First-principles data

- LaCs3I4Br2 (P21/c): r²SCAN+rVV10 wavenumber of the softest optical phonon 12 cm⁻¹, highest phonon frequency 164 cm⁻¹
- Zr2PdN (Cmcm): r²SCAN, from the Fermi surface ⟨ωp⟩ 3.96 eV
- BeLiBr3 (C2/c): r²SCAN+rVV10 wavenumber of the softest optical phonon 55 cm⁻¹, maximum zone-center phonon frequency with LO-TO splitting 566 cm⁻¹, total hyperbolic bandwidth 302 cm⁻¹, ω_min of the polar optical modes 67 cm⁻¹
- Sn3CaAs4 (R-3m): r²SCAN+rVV10 formation energy per atom -0.4 eV per atom
- orthorhombic TaLaO4: r2SCAN electronic contribution to the dielectric constant from r2SCAN 4.69 [experimental value: TaLaO4 (monoclinic P21/c): electronic permittivity 4.63 (ceramic, 300 K, infrared reflectivity fit)]
- SrCsPSe2S2 (Pnma): DD-r²SCANH with spin-orbit coupling energy by which the lowest direct gap exceeds the band gap with the DD-r2SCANH functional 0.06 eV
- CsHfO4B (P-62m): r2SCAN volume 15 Å^3/atom
- BiNaPo2 (R-3m): r2SCAN computed Eg^dir 0.87 eV
- PtTi6Te (Pm-3): isotropic Eliashberg theory in PBEsol superconducting Tc within the isotropic approximation to Eliashberg theory 0.1 K
- Li3Al3(BO3)4 (I-43d): PBEsol crystallographic density Dx 2.03 g/cm^3
- In2BaTe4 (Cccm): r²SCAN+rVV10 wavenumber of the lowest optical phonon at the Γ point 31 cm⁻¹, maximum zone-center phonon frequency with LO-TO splitting 196 cm⁻¹
- vacancy-ordered double perovskite ZrTl2Cl6: vdW-DF-cx formation energy per atom -1.6 eV per atom